* Rb3SbAs6 (space group R3): DFT-r2SCAN volume 41.0 Å³ per atom
* chloryl fluoride (space group No. 19): r2SCAN+D4 volume 15.5 Å³ per atom
* Al1 B1 Be1 O4 (space group R3): DFT-HSE06 volume 8.5 Å³ per atom
* CoNiLi$_{2}$O$_{4}$ (space group No. 10): DFT-r2SCAN volume 8.1 Å³ per atom
* NpTe (space group Fm-3m): DFT-r2SCAN volume 31.4 Å³ per atom
* FeGaO$_{4}$H$_{2}$ (space group No. 43): r2SCAN+U volume 8.0 Å³ per atom
* Ti$_{3}$MnN$_{3}$ (space group No. 123): DFT-r2SCAN volume 10.2 Å³ per atom
* vanadium monoxide (space group No. 187): r2SCAN+U volume 10.1 Å³ per atom [experiment: VO (Fm-3m): volume = 8.57 Å³/atom (diffraction)]
* Mo$_{6}$Tl$_{5}$Te$_{9}$ (space group No. 6): DFT-r2SCAN volume 30.8 Å³ per atom
* FeCuCa$_{2}$O$_{3}$S (space group No. 129): DFT-r2SCAN volume 13.5 Å³ per atom
* ordered Cs$_{0.4}$Rb$_{0.4}$K$_{0.2}$F (space group No. 84): DFT-r2SCAN volume 23.6 Å³ per atom
* CoCs$_{3}$Br$_{5}$ (space group No. 140): r2SCAN+U+rVV10 volume 37.7 Å³ per atom [experiment: volume = 37.39 Å³/atom (diffraction)]